r2SCAN meta-GGA gives tetragonal PbTiO3 in P4mm a formation enthalpy of -2.54 eV/atom. When it is measured, the formation enthalpy is -1191 kJ/mol (single crystal, 298 K, Knudsen effusion mass spectrometry with DSC heat capacities).
DFT (PBEsol) gives monoclinic TiNb3CuGe (titanium niobium copper germanide) in C2 a formation enthalpy of -0.27 eV/atom.
r2SCAN meta-GGA predicts that tetragonal intermetallic La2Cu2In in P4/mbm has a formation enthalpy of -0.37 eV/atom.
r2SCAN+rVV10 predicts that trigonal Hf2NBr2 in P-3m1 has a formation enthalpy of -1.53 eV/atom.
r2SCAN meta-GGA predicts that La3AgGeS7 in P63 has a formation enthalpy of -1.77 eV/atom.
DFT (PBEsol) predicts that hexagonal intermetallic MgAuGa in P-62m has a formation enthalpy of -0.46 eV/atom.
r2SCAN meta-GGA gives orthorhombic intermetallic CaPdGa in Pnma a formation enthalpy of -0.77 eV/atom.
r2SCAN meta-GGA gives tetragonal intermetallic ScNb3Ru4 in P4/mmm a formation enthalpy of -0.41 eV/atom.
r2SCAN meta-GGA gives rhombohedral BiBO3 in R3m a formation enthalpy of -1.94 eV/atom.
r2SCAN+rVV10 gives BaAu2S2 in I41/amd a formation enthalpy of -1.07 eV/atom.
r2SCAN meta-GGA gives hexagonal SnTaN2 (tin tantalum nitride) in P63/mmc a formation enthalpy of -0.50 eV/atom.
r2SCAN+rVV10 gives orthorhombic Y2Se3 (yttrium selenide) in Pnma a formation enthalpy of -2.19 eV/atom.
HSE06 hybrid DFT predicts that zinc-blende SrO in F-43m has a formation enthalpy of -2.59 eV/atom. When SrO (rock salt, Fm-3m) is measured, the formation enthalpy is -141 kcal/mol.
r2SCAN meta-GGA predicts that orthorhombic intermetallic LiPdGa in Pnma has a formation enthalpy of -0.61 eV/atom.
r2SCAN meta-GGA gives tetragonal intermetallic Ti2Tc in I4/mmm a formation enthalpy of -0.40 eV/atom.
r2SCAN+rVV10 predicts that monoclinic Ba8(BrO3)Br15 in Pm has a formation enthalpy of -2.25 eV/atom.
DFT (PBEsol) gives orthorhombic La3Si3F2 in Cmcm a formation enthalpy of -1.87 eV/atom.
optB86b-vdW predicts that tetragonal AgBrF in P4/mmm has a formation enthalpy of -0.68 eV/atom.
r2SCANh predicts that BaCdTi2O6 in R3 has a formation enthalpy of -2.93 eV/atom.
r2SCAN+rVV10 gives InHfS2 in R-3m a formation enthalpy of -1.28 eV/atom.
r2SCAN meta-GGA gives cubic intermetallic CaPd2Sn in Fm-3m a formation enthalpy of -0.70 eV/atom.
r2SCAN meta-GGA predicts that monoclinic Na3BP2 in P21/c has a formation enthalpy of -0.48 eV/atom.
HSE06 hybrid DFT predicts that alpha-BaZn2P2 has a formation enthalpy of -0.81 eV/atom.
r2SCAN meta-GGA predicts that rhombohedral Rb2PbSnO3 (rubidium lead tin oxide) in R3m has a formation enthalpy of -1.48 eV/atom.